## TaSiC2 (P63mc), (11-20) surface, 4.8 Å film
PBEsol results
surface energy γ: 2.0 J/m2

## Ge3 S1 Se1 Te1 (P3m1), (11-20) slab, 9.9 Å slab
PBE0@PBE results
electron affinity χ: 3.6 eV

## trigonal InGa$_{2}$AsSb$_{2}$ (P3m1, #156)
PBE results
E$_{form}$: -0.1 eV per atom

## GeSb$_{2}$SeTe$_{3}$, point defect Vac$_\text{Se}^{0}$ in a sheet, 28-atom cell
PBEsol results
calculated energy gap between occupied and unoccupied states: 0.146 eV

## alpha-zirconium, (11$\bar{2}$0) face, 9.7 Å film
PBEsol results
calculated E$_{g}$: 0.0 eV
expt.: bulk Zr (hexagonal, P63/mmc): band gap 0 eV (a metal, no gap)

## orthorhombic MnCo$_{3}$ (Pmmm, #47), (110) face, 6.1 Å film
vdW-DF results
workfunction: 4.5 eV

## hexagonal BN (boron nitride) (P$\bar{6}$m2, #187)
rev-vdW-DF2 results
lattice parameter a: 2.511 Å
c-axis length: 6.477 Å
expt.: a = 2.504, c = 6.674 Å (α-BN, graphite type)

## clinopyroxene magnesium metagermanate (C2/c, #15), (001) face, 5.1 Å film
LDA results
remark: doubtful: the cells may differ in a second way, such as a distortion that only some of them made, so their differences needn't come from the stated change
calculated E$_{g}$: 2.8 eV
expt.: bulk MgGeO3 (Pbca): optical gap 5.68 eV (polycrystal, 295 K, diffuse reflectance)

## Ti3Co2NiSi3 (Amm2), In substituting for Si (next to 4 Co, 2 Ni and 3 Ti), 16.7% In
PBE results
D(E) averaged from about 0.4 eV below to about 0.4 eV above E$_{F}$: 0.746 states/eV per atom

## orthorhombic Sn$_{3}$SiGe$_{4}$ (Fmm2, #42)
AM05 results
D(E) averaged from about 0.4 eV below to about 0.4 eV above E$_{F}$: 0.074 states/eV per atom
formation energy referenced to the Pmma phases of SnGe and SiGe: 21.88 meV per atom

## Sc4Sb4SeS5Te6, sheet
PBEsol results
remark: doubtful
electron affinity χ: 4.8 eV

## Ga2AlPAs2 (Imm2), (010) surface, 18.0 Å film
PBEsol+D3(BJ) results
surface energy γ: 1.0 J/m2

## MgCd3Zn2O6 (P3m1)
PBE results
lattice parameter a: 3.444 Å
c-axis length: 16.94 Å

## TiPdSi2 (Pmc21), (010) surface, 4.8 Å film
WC results
electron affinity χ: 4.4 eV

## rhombohedral Y$_{2}$O$_{3}$ (yttrium sesquioxide) (R$\bar{3}$c, #167), (0001) face, 7.6 Å film
PW91 results
electron affinity χ: 1.5 eV
expt.: Y2O3 (Ia-3): electron affinity 1.84 eV

## Be4TiV (F-43m), neutral Ti vacancy, 24-atom cell, from the pure elements
PET-OMat-S (machine-learned potential) results
formation enthalpy: 3.3 eV

## trigonal Ni$_{2}$Ge$_{3}$ (P$\bar{3}$m1, #164)
WC results
remark: doubtful: it includes the strain energy of another functional's geometry
E$_{form}$: -0.1 eV per atom

## rhombohedral Zn$_{2}$SSe (R3m, #160), (11$\bar{2}$0) face, 4.0 Å film
PBE results
average distance from each atom to its closest neighbor: 2.308 Å
film thickness (nucleus to nucleus): 2.507 Å
minimum interatomic distance: 2.269 Å

## trigonal In$_{2}$AlP$_{2}$As (P3m1, #156), (11$\bar{2}$0) face, 4.2 Å film
r2SCAN+D3(BJ) results
remark: doubtful: it includes the strain energy of another functional's geometry
surface energy γ: 0.7 J/m2

## monoclinic WSnTeSe$_{3}$ (C2/m, #12)
PET-OMAD-S (machine-learned potential) results
E$_{form}$: -0.2 eV per atom

## monoclinic Ru$_{2}$Cu$_{3}$Al$_{5}$ (C2/m, #12), (110) face, 7.9 Å film
r2SCAN results
calculated E$_{g}$: 0.0 eV

## Cu3Ga (P63/mmc)
PBE results
calculated E$_{g}$: 0.0 eV

## zinc-blende FeN (F-43m), (110) surface, 10.5 Å film
vdW-DF-cx results
remark: doubtful: it includes the strain energy of another functional's geometry
surface energy γ: 1.9 J/m2

## trigonal GeSi$_{4}$C$_{4}$Sn (P3m1, #156), point defect P$_\text{C}$ (site 1 of 4), 1 in 12
r2SCAN results
D(E) averaged from about 0.4 eV below to about 0.4 eV above E$_{F}$: 0.160 states/eV per atom

## AlIn3Se4 (P1)
rVV10 results
remark: doubtful: the cell and its end members may not have kept one structure
formation energy referenced to the C2/m phases of InSe and AlSe: -1.120 meV per atom

## zinc-blende cadmium monosulfide (F$\bar{4}$3m, #216), (110) face, 16.8 Å film
PBE results
calculated E$_{g}$: 1.4 eV
expt.: bulk CdS (cubic, F-43m): band gap 2.5 eV (298 K)

## Na4Li2MnCl8 (I4/mmm)
HSE06 results
calculated largest energy gap near the Fermi level: 5.338 eV
calculated energy gap between occupied and unoccupied states: 5.338 eV
maximum site-projected spin moment: 4.507 μ_B

## tetragonal RuNiSi$_{2}$ (P4/mmm, #123)
PET-OMat-S (machine-learned potential) results
bulk modulus K: 208 GPa

## W2SSe3 (Pmn21), sheet, 3 layers
PET-OMAD-S+D3(BJ) (machine-learned potential) results
cleavage energy: 0.9 J/m2

## clinobisvanite (bismuth vanadium tetraoxide), point defect Si$_\text{Bi}$, 1 in 4
WC results
total spin magnetic moment of the cell: 1 μ_B
maximum site-projected spin moment: 0.874 μ_B

## rhombohedral PtCu$_{4}$ (R$\bar{3}$m, #166), point defect Vac$_\text{Cu}^{0}$ (next to 9 Cu and 3 Pt), 35-atom cell
LDA results
D(E) averaged from about 0.4 eV below to about 0.4 eV above E$_{F}$: 0.337 states/eV per atom

## rhombohedral InAlS$_{3}$ (R$\bar{3}$, #148), point defect Sn$_\text{Al}$, 1 in 6
PBE+D3(BJ) results
remark: doubtful
total spin magnetic moment of the cell: 0.445 μ_B
maximum site-projected spin moment: 0.075 μ_B